Ge₇Si₅ [Cm, No. 8] | DFT (r2SCAN) | formation energy: 0.01 eV per atom
CuAu-I ordered InGaAs2 [P-4m2] | DFT (PBEsol) | volume: 25.5 Å³ per atom
Zr2CrSi6 [C222] | DFT-LDA | density of states within about 0.2 eV of the Fermi level: 0.354 states/eV per atom
FeCrB₂ [I4₁md, No. 109] | DFT (PBE) | magnetic moment: 0.48 μB per atom
WNb₂Ta₂Ge₅ [R-3m, No. 166] | PET-OMat-S (machine-learned potential) | lowest optical phonon at the zone centre (negative if imaginary): 45.87 cm⁻¹
GeV2C2Sn [P3m1] | DFT (PBE) | density of states within about 0.2 eV of the Fermi level: 0.942 states/eV per atom
AlYGe [Cmcm, No. 63] | DFT (PBEsol) | volume: 19.8 Å³ per atom; vs experiment: volume 20.31 Å³/atom (diffraction)
Nb₂TaP₃ [P2/m, No. 10] | DFT (r2SCAN) | volume: 16.3 Å³ per atom
MgGeP₂ [Pna2₁, No. 33] | DFT (r2SCAN) | calculated band gap: 1.70 eV; vs experiment: MgGeP2 (sphalerite, F-43m): band gap 2.0 eV
HfSeS [P-3m1, No. 164], under biaxial strain of +3% in the (0001) plane, other dimensions fixed | PBEsol0 | calculated smallest direct gap: 2.559 eV
TiSO₅ [Pnma, No. 62] | DFT (PBE) | formation energy: -2.03 eV per atom; vs experiment: TiSO5 (phase not stated): formation enthalpy -1637 kJ/mol (298 K)
Al₄B₄N₇As [Pm, No. 6] | rVV10 | mean distance from the As site to its 2 nearest neighbours: 1.962 Å
Cu₂InRbO₄ [Amm2, No. 38] | PBE+D3 | density of states within about 0.2 eV of the Fermi level: 0.358 states/eV per atom
Sn₂MgO₅ [Cmcm, No. 63], ε_[010] = -1%, uniaxial | DFT (PBEsol) (remark: doubtful) | hole mass (harmonic mean over directions): 1.496 m_e
InAlO3 [Imma], +2% biaxial strain in the (010) plane, other dimensions held | HSE06@PBE | calculated band gap: 2.91 eV
BiCl₃, two-dimensional crystal, uniaxial strain of -0.8% in the sheet plane, transverse to the shortest primitive vector | DFT (PBE) | mean distance to the nearest neighbour: 2.750 Å | height between the outermost atoms: 3.140 Å | shortest distance from Cl to its first shell of neighbours: 2.749 Å | longest distance from Cl to its first shell of neighbours: 2.752 Å | transverse strain in the plane: 0.479 %
NbYO₄ [P-4m2, No. 115] | DFT (PBE) (remark: doubtful) | electron effective mass: 0.64 electron masses
erniggliite (Tl₂As₂SnS₆), (0001) biaxial strain, ε = +2.4% | DFT (PBE) | volume: 27.8 Å³ per atom; vs experiment: unstrained Tl2As2SnS6 (P-3): volume 25.17 Å³/atom (diffraction)
Ga₄Cr [Im-3m, No. 229] | DFT (r2SCAN) (remark: doubtful: it includes the strain energy of another functional's geometry) | formation energy: -0.10 eV per atom
Hg₂SeTe [P-4m2, No. 115] | DFT (PBEsol) (remark: without LO-TO splitting) | highest zone-center phonon: 149 cm⁻¹
ZnMgO₂ [R-3m, No. 166] | DFT (PBEsol) | calculated smallest direct gap: 2.566 eV; vs experiment: ZnMgO2 (alloy, P63mc): band gap 4.5 eV (film)
CuCrSeTe [P3m1, No. 156] | hybrid DFT (HSE06) | largest spin moment on one atom: 3.304 μB
Mo₆SbS₈ [R-3, No. 148], under biaxial strain of +4.5% in the (0001) plane, other dimensions fixed | rev-vdW-DF2 | density of states within about 0.4 eV of the Fermi level: 0.515 states/eV per atom
Ti₂BiNaO₆ [P4mm, No. 99], pressure: 2 GPa | DFT-LDA (remark: doubtful) | hole mass (harmonic mean over directions): 1.538 m_e
K₂SiF₆ [Fm-3m, No. 225] | DFT-LDA | lattice constant a: 7.786 Å | density: 3.100 g/cm³ | mean distance to the nearest neighbour: 1.933 Å | shortest distance from K to its first shell of neighbours: 2.764 Å | longest distance from K to its first shell of neighbours: 2.764 Å; vs experiment: a = 8.142 Å (diffraction), density 2.666 g/cm³ (cubic, 290 K)
wurtzite SiGe [P6₃mc, No. 186] | rSCAN | volume: 21.4 Å³ per atom
MnRh2O4 [Fd-3m], -1.2% biaxial strain in the (001) plane | DFT (PBEsol) | density: 6.987 g/cm³ | mean distance to the nearest neighbour: 2.015 Å | shortest distance from Rh to its first shell of neighbours: 2.038 Å | longest distance from Rh to its first shell of neighbours: 2.045 Å | strain normal to the (001) plane: 1.534 %
In2Al3BN6 [P3m1] | DFT (PBE) (remark: doubtful: the gap is so narrow that the bands may be inverted) | electron effective mass: 0.19 electron masses
tolbachite (CuCl₂) | DFT-LDA | magnetic moment: 0.00 μB per atom
AgGa [Pm-3m, No. 221] | DFT-LDA | volume: 16.2 Å³ per atom; vs experiment: volume 15.94 Å³/atom (diffraction)
VNbTaN₃ [P-6m2, No. 187], ordered, space group P-6m2, 14% unlike pairs | DFT (r2SCAN) | volume: 10.1 Å³ per atom
MoWS₄ [R3m, No. 160], +3% axial strain along [11-20] at fixed cross-section | PBE+D3(BJ) | electron effective mass: 0.64 electron masses